Experiment gives unstrained Al2O3 (θ, C2/m) a band gap of 7.4 eV. We ran CAM-B3LYP on theta-Al₂O₃ in C2/m (+2% (001) biaxial strain, out-of-plane dimension fixed) and found that its calculated band gap is 9.64 eV. When CuZrSiP in P4/nmm is calculated with DFT-r2SCAN, the calculated band gap is 0.00 eV. When Ca₂SbN₃ in C2/c is calculated with DFT-HSE06, the calculated band gap is 2.51 eV. Measurements on unstrained La2O3 (P-3m1) find a band gap of 5.4 eV. When hexagonal La₂O₃ in P3̄m1 (uniaxial [112̄0] strain of +3%) is calculated with DFT-HSE06, the calculated band gap is 5.22 eV. We ran PBEsol+DMFT on NiCdOS in P4/nmm and found that its calculated band gap is 0.56 eV. When Ga₃InNP₂As in Pmm2 (biaxial ε_∥ = -3%, (001) plane) is calculated with CAM-B3LYP, the calculated band gap is 3.14 eV. We ran DD-RSH-CAM on WLiNa₂O₃F₃ in R3 and found that its calculated band gap is 9.03 eV. When Sr₄AsBiO in I4mm is calculated with r²SCAN+D3(BJ)-ATM, the calculated band gap is 1.45 eV. Measurements on Cu2BaSe2 (Pnma) find a band gap of 1.8 eV (powder, 295 K, diffuse reflectance). We ran LC-ωPBE on Cu₂BaSe₂ in I4₁/amd and found that its calculated band gap is 7.20 eV. We ran DFT-HSE06 on Cu₂CdGeTeSe₃ in Cm (fixed MgCu₂GeTeSe₃ cell) and found that its calculated band gap is 0.87 eV. When Pb₄S₂SeTe in I4̄m2 (pressure: 0.5 GPa) is calculated with DFT (LDA) (remark: doubtful: the gap is so narrow that the bands may be crossed or inverted), the calculated band gap is 0.03 eV. When GaPt₂Zr₂Sb in I4̄2d (uniaxial [110] strain of +1.6%) is calculated with DFT-HSE06, the calculated band gap is 1.33 eV.